[HSE06] HfSnS₂Se₂ [Pm], two-dimensional crystal, 2-layer slab: calculated smallest direct gap = 1.083 eV
[PBEsol] wurtzite magnesium oxide, (10-10) surface, d_slab = 5.7 Å: calculated smallest direct gap = 3.075 eV [lab value: bulk MgO (rock salt, Fm-3m): band gap = 7.7 eV]
[HSE06@PBE] indium(I) bromide (InBr) [Cmcm]: calculated smallest direct gap = 1.744 eV [lab value: smallest direct gap = 2.33 eV (2 K, polarised reflection)]
[RPBE] karrooite (magnesium dititanate) [Cmcm], (001) surface, d_slab = 15.2 Å: calculated smallest direct gap = 2.469 eV [lab value: bulk MgTi2O5 (Cmcm): band gap = 3.6 eV (298 K)]
[PBE] AlBN₂ [P3m1]: calculated smallest direct gap = 5.059 eV
[LDA] SnSiO4 [C2221], (110) surface, 5.1 Å film: calculated smallest direct gap = 2.869 eV
[HSE03] antiferrodistortive strontium titanate, (100) surface, d_slab = 11.1 Å: calculated smallest direct gap = 3.786 eV [lab value: bulk SrTiO3 (perovskite, I4/mcm): band gap = 3.26 eV (single crystal, 3 K, optical absorption)]
[optB88-vdW] CaCuP [P6₃/mmc], (11-20) surface, d_slab = 8.0 Å: calculated smallest direct gap = 0.882 eV
[LDA] HgZn₂Te₃ [P3m1], (11-20) surface, d_slab = 6.6 Å: calculated smallest direct gap = 1.474 eV
[rSCAN] gallium phosphide (GaP), (110) surface, d_slab = 5.8 Å: calculated smallest direct gap = 1.046 eV [lab value: bulk GaP (zincblende, F-43m): smallest direct gap = 2.78 eV (300 K)]
[PBEsol] In3GaAs2Sb2 [Cm], (010) surface, 8.8 Å film: calculated smallest direct gap = 0.791 eV
[PBE0@PBE] wurtzite CdS [P63mc], (10-10) surface, 14.3 Å film: calculated smallest direct gap = 3.005 eV [lab value: bulk CdS (P63mc): band gap = 2.42 eV (bulk)]
[PBE0@PBE] Hf2ZrSe6 [C2/m], sheet, 1 layer: calculated smallest direct gap = 2.131 eV
[HSE06@PBE] CaMgGe [F-43m], (110) surface, 19.2 Å film: calculated smallest direct gap = 1.162 eV
[PBE] tantalum pentoxide (Ta₂O₅), (010) slab, ~13 Å thick: calculated smallest direct gap = 1.968 eV
[WC] titanium orthosilicate (TiSiO₄) [Cmmm], (100) surface, d_slab = 6.3 Å: calculated smallest direct gap = 3.343 eV
[HSE06@PBE] tetragonal magnesium fluoride: calculated smallest direct gap = 9.459 eV [lab value: optical gap = 11.8 eV (single crystal)]
[HSEsol] Sb₂SeTe₂ [R3m]: calculated smallest direct gap = 0.289 eV [lab value: Sb2SeTe2 (alloy, R-3m): band gap = 0.42 eV (98 K, FTIR)]
[PBE0@PBE] MgZnO₂ [I4₁/amd], (001) surface, d_slab = 4.3 Å: calculated smallest direct gap = 4.956 eV [lab value: MgZnO2 (alloy, P63mc): band gap = 4.5 eV (film)]
[HSE06@PBE] β-gallium selenide, two-dimensional crystal, 1 layer thick: calculated smallest direct gap = 2.963 eV [lab value: bulk GaSe (P63/mmc): smallest direct gap = 1.97 eV (powder, diffuse reflectance)]
[HSE06@PBE] baddeleyite-type TaNO: calculated smallest direct gap = 3.527 eV [lab value: smallest direct gap = 2.67 eV (powder, optical)]
[r2SCAN] Al2CTe [R3m], (11-20) surface, 7.2 Å film: calculated smallest direct gap = 1.199 eV
[PW91] hafnium titanate (HfTiO₄) [C2/m], (100) surface, d_slab = 10.0 Å: calculated smallest direct gap = 2.141 eV
[PBEsol] Sc₂AlN₃ [Cmc2₁], (100) surface, d_slab = 5.3 Å: calculated smallest direct gap = 0.851 eV
[HSE06] Zn₂STe [P3m1], (11-20) surface, d_slab = 6.1 Å: calculated smallest direct gap = 3.157 eV
[RPBE] antifluorite lithium selenide, (111) surface, d_slab = 17.4 Å: calculated smallest direct gap = 3.294 eV
[HSE06@PBE] MoSeTe [P-3m1], sheet, 1 layer: calculated smallest direct gap = 1.892 eV
[HSE06] YScInN3, (110) film, about 10 Å thick, with La for the outermost Y: calculated smallest direct gap = 1.313 eV
[GLLB-SC] boron nitride (BN) [Fmm2], two-dimensional crystal, 1 layer thick: calculated smallest direct gap = 7.892 eV [lab value: BN (hexagonal layered, P63/mmc): smallest direct gap = 6.36 eV (film, 300 K, photocurrent excitation spectroscopy)]
[r2SCAN+rVV10] Ga2S2Te [I41md], (100) surface, 7.2 Å film: calculated smallest direct gap = 2.311 eV
[HSE06@PBE] InGa₅P₃As₃ [P31m]: calculated smallest direct gap = 1.080 eV
[LDA] chalcopyrite-type CuPN₂, (110) surface, d_slab = 9.3 Å: calculated smallest direct gap = 1.849 eV